Calculated properties

* AlGa3PSb3 [Amm2], Sb-site Ge (next to 4 Ga), sublattice concentration 1/12: DFT-HSE06 computed widest gap in the density of states around E_F 0.556 eV, computed energy gap between occupied and unoccupied states 0.000 eV
* AuK5O2Te [P4/mmm], Au-site Pb, sublattice concentration 1/4: PBE0 computed widest gap in the density of states around E_F 1.767 eV, computed energy gap between occupied and unoccupied states 1.767 eV, total spin moment per cell 1 Bohr magnetons, max. atomic spin moment m_s 0.064 Bohr magnetons
* chalcopyrite magnesium silicon phosphide, Mg-site Re, 6.25% Re doping: r2SCAN+D3(BJ)-ATM computed widest gap in the density of states around E_F 0.503 eV, computed energy gap between occupied and unoccupied states 0.000 eV [experimental value: undoped MgSiP2 (chalcopyrite, I-42d): band gap = 2.03 eV (298 K, pseudodirect, E perpendicular to c, photoconductivity)]
* red lead [P4_2/mbc], Pb-site P (3-fold site), sublattice concentration 1/12: TM (remark: doubtful) computed widest gap in the density of states around E_F 0.384 eV [experimental value: undoped Pb3O4 (red lead, P42/mbc): band gap = 2.25 eV]
* LiAuP2 [Cc], neutral Li-on-P antisite (5-fold site), 32-atom cell: MGGAC computed widest gap in the density of states around E_F 0.543 eV, computed energy gap between occupied and unoccupied states 0.543 eV
* SnCd3Pb4Se8 [Pm], neutral Se-site vacancy (site 8 of 8), 32-atom simulation cell: DFT-HSE06 computed widest gap in the density of states around E_F 0.688 eV, computed energy gap between occupied and unoccupied states 0.688 eV
* SnGe5SSe5 [Pm], Se-site Te (site 5 of 5), sublattice concentration 1/10: DFT-HSE06 computed widest gap in the density of states around E_F 0.403 eV, computed energy gap between occupied and unoccupied states 0.403 eV
* 2H-ScCuO2 [P63/mmc]: HISS computed widest gap in the density of states around E_F 4.323 eV, computed energy gap between occupied and unoccupied states 4.323 eV [experimental value: ScCuO2 (phase not stated): optical gap = 3.3 eV]
* 1T-hafnium diselenide: HSE06+D3(BJ) computed widest gap in the density of states around E_F 1.170 eV, computed energy gap between occupied and unoccupied states 1.170 eV [experimental value: band gap = 1.22 eV (CdI2-type layered hexagonal, single crystal, 300 K, optical absorption)]
* In6NP5 [P3m1]: r2SCANh computed widest gap in the density of states around E_F 0.224 eV, computed energy gap between occupied and unoccupied states 0.224 eV
* CaAlAsO [P63mc], neutral O vacancy, 32-atom cell: DFT-HSE06 computed widest gap in the density of states around E_F 2.287 eV, computed energy gap between occupied and unoccupied states 2.287 eV
* Bi4Sb2SeTe8 [P3m1]: r2SCAN+D3(BJ) computed widest gap in the density of states around E_F 0.466 eV, computed energy gap between occupied and unoccupied states 0.466 eV
* Zn3BeTe4 [P-43m]: r2SCAN0 computed widest gap in the density of states around E_F 3.678 eV, computed energy gap between occupied and unoccupied states 3.678 eV
* indium disilicate [C2/m], Si-site B, sublattice concentration 1/8: DFT-HSE06 computed widest gap in the density of states around E_F 2.435 eV, computed energy gap between occupied and unoccupied states 2.435 eV, total spin moment per cell 1 Bohr magnetons, max. atomic spin moment m_s 0.652 Bohr magnetons
* VKCl6 [F-43m], neutral Cl-site vacancy, 32-atom simulation cell: HSE12s (remark: doubtful) computed widest gap in the density of states around E_F 1.271 eV, computed energy gap between occupied and unoccupied states 1.271 eV
* double perovskite MoMgBa2O6, O-site Cl, sublattice concentration 1/24: DFT-r2SCAN computed widest gap in the density of states around E_F 2.362 eV, computed energy gap between occupied and unoccupied states 0.000 eV [experimental value: undoped MoMgBa2O6 (Fm-3m): band gap = 2.7 eV (powder, diffuse reflectance)]
* Hg2Cd6PS7 [Amm2], dopants on nearby sites: DFT-r2SCAN (remark: doubtful: the moment doesn't fit the electron count, so bands are partly filled on this k-mesh) computed widest gap in the density of states around E_F 0.325 eV, computed energy gap between occupied and unoccupied states 0.000 eV
* strontium peroxide [Cmcm]: DFT-HSE06 computed widest gap in the density of states around E_F 4.449 eV, computed energy gap between occupied and unoccupied states 4.449 eV
* In3Cu4ScO8 [P2/m]: revPBE0 computed widest gap in the density of states around E_F 2.756 eV, computed energy gap between occupied and unoccupied states 2.756 eV
* ordered In2S1.5Se1.5 [Cm], neutral In-site vacancy (site 4 of 4), 30-atom simulation cell: TASK (remark: doubtful) computed widest gap in the density of states around E_F 1.093 eV
* ZnTiNb2O8 [P2], Al substituting for Zn, 1 in 4: r2SCAN+D3(BJ)-ATM computed widest gap in the density of states around E_F 2.951 eV, computed energy gap between occupied and unoccupied states 0.000 eV
* ordered Cd0.8Zn0.2Te [Cm], neutral Cd-site vacancy (site 1 of 4), 30-atom simulation cell: DFT-PBEsol computed widest gap in the density of states around E_F 0.815 eV, computed energy gap between occupied and unoccupied states 0.000 eV [experimental value: Cd0.8Zn0.2Te (alloy, F-43m): optical gap = 1.57 eV (300 K, transmission cut-on energy, optical transmission)]
* ordered Cd0.6Zn0.4Te [I-4m2], neutral Cd-site vacancy (site 1 of 2), 30-atom simulation cell: DFT-HSE06 (remark: doubtful: the run may have ended in a false, metastable or unconverged electronic or spin state) computed widest gap in the density of states around E_F 1.664 eV, computed energy gap between occupied and unoccupied states 0.000 eV [experimental value: Cd0.6Zn0.4Te (alloy, F-43m): band gap = 1.84 eV (film, 4.5 K, exciton photoluminescence plus binding energy)]
* Cu2CdSnS2Se2 [Fmm2], Cl substituting for Se, 1 in 8: DFT-HSE06 computed widest gap in the density of states around E_F 1.087 eV, computed energy gap between occupied and unoccupied states 0.000 eV